compound	space group	case	functional	remark	volume [Å³ per atom]	experiment
BeCdSSe	Pmc21	-	PET-OMAD-S (machine-learned potential)	-	20.4	-
LiO₈	C2	-	HSE12s	doubtful: it relaxed to a cell whose proportions differ from the given one's by over 8%	10.5	-
GaH₆Y	R3̄m	-	PET-MAD-S 1.6 (machine-learned potential)	-	8.2	-
MgRh₄Zn₃Zr₄	I4mm	-1.6% [001] uniaxial strain	PET-OMat-S (machine-learned potential)	-	17.0	-
AgMgSc₄	P4/mmm	-	LDA	doubtful: it relaxed to a cell whose proportions differ from the given one's by over 8%	21.2	-
Mg3Hf3NiPd5	Cmm2	at 16 GPa	r²SCAN	-	15.1	-
Nb₃Ti₄	R3̄m	-	mBEEF	-	17.1	-
HfRh	Cmcm	-	r²SCAN	-	17.5	HfRh (Pm-3m): volume = 16.80 Å³/atom (diffraction)